First-principles data

Zr2Ti2Ge3 (C2/m)
functional: r2SCAN meta-GGA
enthalpy of formation: -0.43 eV atom⁻¹

L10 FePt (P4/mmm)
functional: HSE03
electronic density of states near the Fermi level (within about 0.2 eV): 0.398 states/eV per atom
spin polarisation in the vicinity of the Fermi level: -46.24 %
maximum spin magnetic moment on a single atom: 3.365 μB
experimental value: ordered moment 2.8 μB (for Fe, by neutron diffraction, on a bulk sample)

Al3Nb4 (I4/mmm, no. 139)
functional: PET-OMAD-S (machine-learned potential)
remark: without LO-TO splitting
highest phonon wavenumber at q = 0 (without LO–TO splitting): 296 cm⁻¹

NbMnNi2 (I4/mmm), spins parallel
functional: DFT-LDA
V/N: 11.8 Å³ per atom

ZrIrGa5 (P4/mmm), -1% biaxial strain in the (001) plane
functional: DFT (PBEsol)
V/N: 16.6 Å³ per atom

HfSi2O6 (C222, no. 21), under 5 GPa
functional: PET-OMAD-S (machine-learned potential)
V/N: 16.1 Å³ per atom

GaBa2Se4 (P21/c, no. 14)
functional: rev-vdW-DF2
calculated minimum vertical band gap: 1.013 eV
experimental value: band gap 1.63 eV (UV/vis/NIR diffuse reflectance)

Ir3AgNi (Cm, no. 8), constrained to the NiAgCu3 lattice
functional: DFT (PBEsol)
average nearest-neighbour interatomic distance: 2.498 angstrom
mean distance between the iridium site and the 12 closest atoms: 2.589 angstrom

CrCuRbTe2 (I-4m2, no. 119)
functional: MACE-MPA-0 (machine-learned potential)
lowest q = 0 optical phonon frequency ν_opt (minus sign if imaginary): 51.42 cm⁻¹

C14H4Te12 (P-1)
functional: r2SCAN+rVV10
remark: doubtful: it includes the strain energy of another functional's geometry
enthalpy of formation: 0.65 eV atom⁻¹

gamma-PbGe4O9, uniaxial strain ε = +3.6% along [100]
functional: GW (G0W0 from r2SCAN)
remark: doubtful: the k-points may have missed a band edge, or a crossing of bands
calculated minimum vertical band gap: 5.601 eV

C22H12N2O2S (P-1, no. 2), under 3 GPa
functional: r2SCAN+D3(BJ)
remark: without LO-TO splitting
highest phonon wavenumber at q = 0 (without LO–TO splitting): 3286 cm⁻¹